DFT results

- Hf6RhGa2 (P-62m), on the lattice of Hf6RhSn2: r²SCAN density of states within about 0.2 eV of the Fermi level 0.982 states/eV per atom
- Pt2Ag (Cmmm): r²SCAN density of states within about 0.4 eV of the Fermi level 0.908 states/eV per atom
- gray As (R-3m), -2.4% biaxial strain in the (0001) plane: r²SCAN+D3(BJ) lattice constant a 3.669 Å, lattice constant c 11.43 Å, density 5.603 g/cm³, mean distance to the nearest neighbour 2.490 Å, shortest distance from As to its first shell of neighbours 2.490 Å, longest distance from As to its first shell of neighbours 2.490 Å [experiment: unstrained As (A7, R-3m): a = 3.78, c = 10.59 Å, density = 5.72 g/cm³ (298 K)]
- rhombohedral In2Ga2SeTe3 (R3m), (0001) biaxial strain, ε = -1.2%: r²SCAN mean in-plane stress, positive in tension -0.943 GPa
- tetragonal Ti6C2O (P42/mnm): GGA-PBEsol (remark: without LO-TO splitting) highest zone-center phonon 703 cm-1
- thiourea phase V (CH4N2S), +1.2% strain applied along the [001] axis: rVV10 volume 10.6 Å³/atom [experiment: unstrained CH4N2S (Pnma): volume = 11.27 Å³/atom (diffraction)]
- rhombohedral KBa2O6I (R-3), -0.8% strain applied along the [11-20] axis: SevenNet-l3i5 (machine-learned potential) (remark: doubtful: the cells may differ in a second way, such as a distortion that only some of them made, so their differences needn't come from the stated change) energy relative to the unstrained cell -0.193 meV/atom, uniaxial stress, positive in tension 0.283 GPa
- AlB6As7 (R3): r²SCAN bulk modulus 126 GPa
- In4Ga2Se5S (P3m1), at 2 GPa: r²SCAN+D3(BJ) volume 25.7 Å³/atom
- cubic Ni4AgSe8 (F-43m): optB88-vdW density of states within about 0.4 eV of the Fermi level 0.575 states/eV per atom
- rhombohedral Sn2Te3 (R-3m), (0001) biaxial strain, ε = +1.5%: DFT-LDA density of states within about 0.2 eV of the Fermi level 0.404 states/eV per atom, energy relative to the unstrained cell 1.985 meV/atom, mean in-plane stress, positive in tension 0.629 GPa
- cubic CaSiO3 perovskite: GGA-PBEsol bulk modulus 231 GPa [experiment: bulk modulus = 236 GPa (cubic perovskite, 300 K, isothermal, third-order Birch-Murnaghan fit, P-V equation of state)]
- rhombohedral ScGe3O6H3 (R3m): SCAN (remark: doubtful: it includes the strain energy of another functional's geometry) formation energy -1.48 eV/atom
- cubic LiYbRhSb (F-43m): r²SCAN+SOC (remark: 4f moments left out) density of states within about 0.2 eV of the Fermi level 0.595 states/eV per atom, largest spin moment on one atom 0.010 μB
- rutile-type RuO2: HSE calculated band gap 0.00 eV [experiment: band gap = 0 eV (rutile, metallic, no gap)]
- Ni5Ag2Sb (I4/mmm): GGA-PBEsol (remark: without LO-TO splitting) highest zone-center phonon 257 cm-1
- GaBSi4As2 (I-4): r²SCAN formation energy 0.00 eV/atom
- trigonal ordered Sr0.25Ca0.75Au (P3m1): GGA-PBEsol elastic constant C33 18.97 GPa, elastic constant C44 9.98 GPa, Poisson's ratio (Hill average) 0.363, longitudinal speed of sound in a polycrystal 2.407 km/s, transverse speed of sound in a polycrystal 1.116 km/s, elastic Debye temperature 121.7 K
- hexagonal Ru3GaGe2 (P6/mmm), P6/mmm configuration, 60% heteroatomic pairs: r²SCAN+SOC density of states within about 0.4 eV of the Fermi level 0.948 states/eV per atom
- monoclinic C20H28Br2O4 (P21/c), P = 4 GPa: optB88-vdW (remark: doubtful) electron effective mass 4.66 m_e
- rhombohedral Mg3VRh4 (R-3m): SCAN calculated band gap 0.00 eV
- monoclinic Fr4Mg2TeSe3 (Cm): r²SCAN electron effective mass 0.23 m_e
- B2SbAs (Cm), Cm order with 56% unlike pairs: HSEsol calculated band gap 1.23 eV
- monoclinic CoNiSi2 (P21): LAK (remark: doubtful: it includes the strain energy of another functional's geometry) formation energy -0.27 eV/atom
- tetragonal FeMoO4Cl (P4/nmm): r²SCAN+rVV10 volume 16.6 Å³/atom [experiment: volume = 16.24 Å³/atom (diffraction)]
- monoclinic As2SeS2O2 (C2/c): rev-vdW-DF2 hole mass (harmonic mean over directions) 0.393 m_e
- cubic ReNi7 (Fm-3m): r²SCAN density of states within about 0.2 eV of the Fermi level 1.258 states/eV per atom, spin polarisation near the Fermi level -24.23 %, largest spin moment on one atom 0.903 μB
- tetragonal YRh2GaGe (P4/nmm), fixed YRh2GaSi cell: GGA-PBEsol density of states within about 0.2 eV of the Fermi level 0.615 states/eV per atom, shear modulus (Hill average) 39.92 GPa, Young's modulus (Hill average) 111.3 GPa, elastic constant C11 208.6 GPa, elastic constant C12 154.3 GPa, elastic constant C13 159.2 GPa
- tetragonal Sn13C (I-4m2), P = 2 GPa: r²SCAN change in volume -3.801 %
- orthorhombic BrI (Cmcm), optimized starting from the Cmc2_1 phase: rev-vdW-DF2 (remark: doubtful) volume 36.8 Å³/atom
- InPtAu6 (I4/mmm): MACE-MPA-0 (machine-learned potential) elastic constant C44 23.39 GPa, Poisson's ratio (Hill average) 0.427, longitudinal speed of sound in a polycrystal 3.060 km/s, transverse speed of sound in a polycrystal 1.090 km/s, elastic Debye temperature 140.3 K
- orthorhombic Al3BP4 (Amm2): MACE-MPA-0 (machine-learned potential) volume 18.6 Å³/atom